First-principles data

TlNdTe2 (R-3m), start: r²SCAN by GW (G0W0@r2SCAN) (remark: 4f levels left out) → calculated band gap 1.48 eV
Zn16GeSi7O32 (Cm) by r2SCANh → calculated band gap 4.26 eV
FeAu3In20Se32 (C2) by HSE06 → calculated band gap 0.00 eV
Ag2MgGeTe4 (I-4) by r²SCAN → calculated band gap 0.63 eV
LiTi3S6 (P-3m1) by r2SCAN+rVV10 → calculated band gap 0.00 eV
Be2Pb2AsP3 (C2) by r²SCAN → calculated band gap 0.17 eV
InZr4N3 (P63/mmc) by r²SCAN → calculated band gap 0.00 eV
MgZn3Te4 (P-43m) by HSE06 → calculated band gap 2.31 eV; vs experiment: MgZn3Te4 (alloy, F-43m): band gap 2.4 eV (UV-vis-NIR transmittance)
Fe4Ni15As (C2/m) by r²SCAN → calculated band gap 0.00 eV
GdLu3O6 (Ibca) by HSE06 → calculated band gap 5.15 eV
Mg16Hf7ZrO32 (C2/m) by HSE06 → calculated band gap 5.49 eV
Hg7Cd24TaTe32 (P-42m) by HSE06 → calculated band gap 0.00 eV
DyBiBr6 (C2) by HSE06 (remark: 4f levels left out) → calculated band gap 4.39 eV
PbTe2 (I4/mcm) by HSE06 → calculated band gap 0.00 eV
RuGa3 (P42/mnm) by HSE06 → calculated band gap 0.78 eV
ZnTeO4 (P2/c) by HSE06 → calculated band gap 2.77 eV
LiCo11Ga24 (I4/mmm) by r²SCAN → calculated band gap 0.00 eV
PbZrO4 (I41/a) by HSE06 → calculated band gap 2.97 eV
Zr8Mo4O16(NO4)(PO4)7 (P1) by HSE06 → calculated band gap 4.69 eV
Tl2CdTe2 (P21/c) by r²SCAN → calculated band gap 1.24 eV
NaAg15Cd8Si8S32 (P1) by r2SCANh → calculated band gap 2.23 eV
CsBiHgTe3 (Cmcm) by G0W0 with spin-orbit coupling → calculated band gap 0.71 eV
Sr2Cu2ZrS5 (C2/m) by HSE06 → calculated band gap 0.91 eV
Cs2AsTe3 (P21/c) by HSE06 → calculated band gap 1.42 eV